Simulation summary

According to DFT-PBEsol, tetragonal NaN3 (I4/mcm, No. 140) has a hole effective mass (harmonic mean over directions) of 1.494 m₀, a Voigt–Reuss–Hill shear modulus of 16.33 GPa, a Hill Young's modulus EH of 41.87 GPa, a single-crystal elastic constant C11 of 62.42 GPa and a single-crystal elastic constant C12 of 46.47 GPa.

According to DFT-PBEsol, trigonal Sc2O2S (P-3m1, No. 164) (remark: without LO-TO splitting) has a highest phonon wavenumber at q = 0 (without LO–TO splitting) of 506 cm⁻¹.

Experiment gives Ba2IrO4 (I4/mmm) a band gap of 0.11 eV (film, 295 K, optical absorption edge). According to HSE12+SOC, Ba2IrO4 (I4/mmm) (-0.5% biaxial strain in the (110) plane) has a calculated band gap Eg of 0.00 eV.

As measured, BaZr0.5Sn0.5O3 (alloy, Pm-3m) has a band gap of 4.2 eV (UV-vis diffuse reflectance at room temperature). According to WC, Ba2ZrSnO6 (Fm-3m) has a calculated smallest direct gap of 4.114 eV.